With r²SCAN+rVV10, we obtain for Ba5In4Sn4Br2 (space group R-3m, rhombohedral) a bulk modulus of 34 GPa.

Calculations on Sc3Zr5Ga2C5Br (space group R3m) with r²SCAN yield a bulk modulus of 130 GPa.

With GGA-PBEsol, we obtain for Na4Cu6ZnP16 (space group I-43m, cubic) a bulk modulus of 85 GPa.

With r²SCAN, we obtain for Mg6Cr2RhV9O24 (space group C2/m, monoclinic) a bulk modulus of 182 GPa.

With r²SCAN, we obtain for LaCu3Ga2Rh2O12 (space group Pn-3, cubic) a bulk modulus of 227 GPa.

Calculations on Ti3Au2C2 (space group R-3m, rhombohedral) with r²SCAN yield a bulk modulus of 175 GPa.

Calculations on KLiNb2O4 (space group P-3m1, trigonal) with r²SCAN yield a bulk modulus of 159 GPa.

With r²SCAN, we obtain for CaNb2O4 (space group Pbcn, orthorhombic) a bulk modulus of 160 GPa.

With r²SCAN, we obtain for LiIrSi2O6 (space group C2/c, monoclinic) a bulk modulus of 141 GPa.

With r²SCAN, we obtain for Ni3Pt2 (space group P-1, triclinic) a bulk modulus of 220 GPa.

With r²SCAN+U, we obtain for Ti2O3 (space group Fddd, orthorhombic) a bulk modulus of 150 GPa. When Ti2O3 (R-3c) is measured, the bulk modulus is 206 GPa (powder, synchrotron X-ray diffraction in a diamond anvil cell).

With r²SCAN, we obtain for La2Mn3O9 (space group C2/m, monoclinic) a bulk modulus of 196 GPa.

With r²SCAN, we obtain for ScPtAu8 (space group P4/m) a bulk modulus of 158 GPa.

Calculations on ZnSn5(PO4)6 (space group R3, rhombohedral) with r²SCAN yield a bulk modulus of 53 GPa.

With r²SCAN, we obtain for CdAl3PbAs5 (space group P1, triclinic) a bulk modulus of 64 GPa.

Calculations on LaSiO3F (space group P-62c) with r²SCAN yield a bulk modulus of 113 GPa.

Calculations on AgBO2 (space group Cc, monoclinic) with r²SCAN yield a bulk modulus of 25 GPa.

With r²SCAN, we obtain for Sc2Ta2AlC2Cl (space group P6_3/mmc, hexagonal) a bulk modulus of 145 GPa.

With r²SCAN, we obtain for Zn2Ga4Se5S3 (space group Cm, monoclinic) a bulk modulus of 49 GPa.

Calculations on Y5Ni3 (space group Cmcm, orthorhombic) with r²SCAN yield a bulk modulus of 52 GPa.

Calculations on Zn4Mn3Fe4O16 (space group Cm) with r²SCAN+U yield a bulk modulus of 167 GPa.

With r²SCAN, we obtain for GdHf6TaO16 (space group P1, triclinic) a bulk modulus of 148 GPa.

With r²SCAN, we obtain for CaCu(PO4)(OH) (space group P2_12_12_1, orthorhombic) a bulk modulus of 95 GPa.

With GGA-PBEsol, we obtain for SnV2CS2 (space group P-3m1, trigonal) a bulk modulus of 118 GPa.

With r²SCAN+rVV10, we obtain for Zn2BeTe3 (space group Cmc21) a bulk modulus of 55 GPa.

Calculations on CaFe3O(PO4)3 (space group P2_1/m, monoclinic) with r²SCAN+U yield a bulk modulus of 102 GPa.

With r²SCAN+rVV10, we obtain for MgGa3As3Te (space group R3m, rhombohedral) a bulk modulus of 61 GPa.

Calculations on CsCuZnAl4Ge4S12 (space group I-4, tetragonal) with r²SCAN+rVV10 yield a bulk modulus of 36 GPa.

Calculations on Mg2RhGa (space group Fm-3m, cubic) with r²SCAN+rVV10 yield a bulk modulus of 95 GPa.

Calculations on Cd14SnSe16 (space group Cm, monoclinic) with r²SCAN yield a bulk modulus of 41 GPa.

Calculations on BaNi2B2 (space group Cmcm) with r²SCAN yield a bulk modulus of 89 GPa.

Calculations on RhAuSn2 (space group Pmma, orthorhombic) with r²SCAN yield a bulk modulus of 114 GPa.